First-principles data

PtCuSn2 [Pnnm], (010) surface, 14.1 Å film by DFT-PBEsol -> E_vac − E_F 4.43 eV
trigonal SnSSe [P3m1], N-for-S substitution (site 2 of 3), 1 in 12 by PBE+D3(BJ) -> total spin moment per cell 0.997 μB, largest local spin magnetic moment μ_spin 0.585 μB
trigonal WMoN₂ [P3m1], (112̄0) surface, 8.7 Å film by DFT-PBEsol -> average nearest-neighbor distance 1.980 Å, film thickness (nucleus to nucleus) 7.588 Å, minimum nearest-neighbour distance 1.927 Å
trigonal Cd₂ZnTe₃ [P3m1] by MACE-MPA-0 (machine-learned potential) -> V/N 34.4 Å^3/atom
rhombohedral GaAlO₃ [R32], Pb-for-Ga substitution, 1 in 8 by DFT-PBE -> total spin moment per cell 0.926 μB, largest local spin magnetic moment μ_spin 0.244 μB
t-HfO₂, (100) surface, 8.8 Å film by HSE06@PBE -> computed direct band gap 4.961 eV; vs measured: bulk HfO2 (monoclinic, P21/c): smallest direct gap 5.61 eV (powder, 300 K, diffuse reflectance)
rhombohedral KO₃Br [R3m] by WC (remark: doubtful: it includes the strain energy of another functional's geometry) -> ΔE_f -0.63 eV atom⁻¹; vs measured: formation enthalpy -360.2 kJ/mol (298 K)
WMo3 [R-3m], (0001) surface, 3.7 Å film by DFT-PBE -> average nearest-neighbor distance 2.466 Å, film thickness (nucleus to nucleus) 2.404 Å, minimum nearest-neighbour distance 2.304 Å
In2GaAs3 [P3m1], (11-20) surface, 6.4 Å film by DFT-PBE -> E_surf 0.49 J m-2
δ-GaSe [P6₃mc], free-standing 2D crystal, 4 layers by PBE0@PBE -> EA 3.50 eV; vs measured: GaSe (phase not stated): electron affinity 3.35 eV
RuGe2, (111) film, about 14 Å thick by DFT (LDA) -> density of states within about 0.2 eV of the Fermi energy 0.640 states/eV per atom
trigonal Nb₂Mo₃W [P3m1] by PET-MAD-S 1.6 (machine-learned potential) -> compression modulus 171 GPa
cubic TiPtSi [F4̄3m], Co-for-Pt substitution, 1 in 8 by DFT-PBE (remark: doubtful: the moment doesn't fit the electron count, so bands are partly filled on this k-mesh) -> total spin moment per cell 0.610 μB, largest local spin magnetic moment μ_spin 0.062 μB
trigonal Cs₂PtC₂ [P3̄m1], Au-for-Pt substitution, 1 in 6 by DFT-PBE (remark: doubtful: it includes the strain energy of another functional's geometry) -> substitution energy E_sub 1.03 eV
Ag2CuAl2, (001) film, about 9 Å thick ({110} on the underlying tetragonal axes), with Pt for the outermost Ag by DFT-PBE -> E_vac − E_F 4.59 eV
orthorhombic GeSe by LAK -> computed band gap E_g 0.98 eV; vs measured: band gap 1.14 eV (orthorhombic, single crystal)
cubic FePtNi₆ [Fm3̄m] by TPSS (remark: doubtful: it includes the strain energy of another functional's geometry) -> ΔE_f -0.06 eV atom⁻¹
monoclinic Al₂B₃As₅ [Cm] by DFT-PBEsol -> hole effective mass m_h* harmonically averaged over directions 0.252 m_0
PbSiGe2 [P3m1], (11-20) surface, 6.2 Å film by optB88-vdW -> E_surf 0.55 J m-2
tetragonal ZnI₂ [P4₂/nmc], free-standing 2D crystal, 3 layers by r2SCAN+D3(BJ) -> EA 3.21 eV
cubic Re₃MoO₁₂ [Im3̄m], neutral O vacancy (next to 2 Re), 32-atom cell, from the pure elements by DFT-PBEsol (remark: doubtful: it includes the strain energy of another functional's geometry) -> ΔE_f 4.37 eV
cubic Lu₃ScS₄ [Pm3̄m], neutral Sc vacancy, 32-atom cell by DFT-r2SCAN -> average nearest-neighbor outward relaxation at the defect site 0.020 Å, max. displacement of host atoms 0.020 Å
Bi2O2Se [I4/mmm], (101) surface, 3.7 Å film by PW91 -> E_vac − E_VBM 4.83 eV; vs measured: Bi2O2Se (I4/mmm): ionisation energy 5.1 eV (n-type, valence band level)
rutile IrO₂, neutral Ir vacancy, 24-atom cell, O-rich by DFT-r2SCAN -> ΔE_f 1.11 eV